Computed values

## pyrostilpnite (Ag₃SbS₃)
DFT (r2SCAN) results
formation energy from the elements: -0.22 eV per atom
observed: Ag3SbS3 (R3c): formation enthalpy -141 kJ/mol (powder, 298 K, EMF with solid electrolyte)

## C₁₂H₁₅N₂O₄Re (P1̄)
r2SCAN+rVV10 results
formation energy from the elements: -0.33 eV per atom

## NiSb₃(PO₄)₆ (R3)
r2SCAN+U results
formation energy from the elements: -2.07 eV per atom

## Co2Zn2B (P4/mbm)
DFT (r2SCAN) results
formation energy from the elements: -0.05 eV per atom

## NbVNiPt intermetallic (Pmmm)
DFT (r2SCAN) results
formation energy from the elements: -0.42 eV per atom

## C₅H₉N₂NaO₆ (P1̄)
r2SCAN+rVV10 results
formation energy from the elements: -0.64 eV per atom

## MnFe15 (Pm-3m)
DFT (r2SCAN) results
formation energy from the elements: 0.03 eV per atom

## K₄B₁₀O₁₅(OH)₄ (C2/c)
DFT (r2SCAN) results
formation energy from the elements: -2.35 eV per atom

## Ta₄C₂SbP (P6̄m2)
DFT (r2SCAN) results
formation energy from the elements: -0.59 eV per atom

## CsSrCrS₄ (cesium strontium chromium sulfide) (P2₁/m)
r2SCAN+rVV10 results
formation energy from the elements: -1.37 eV per atom

## Ba₂RhPdZn₆ intermetallic (Fm3̄m)
DFT (r2SCAN) results
formation energy from the elements: -0.37 eV per atom

## VRuP (vanadium ruthenium phosphide) (P2₁/m)
DFT (r2SCAN) results
formation energy from the elements: -0.76 eV per atom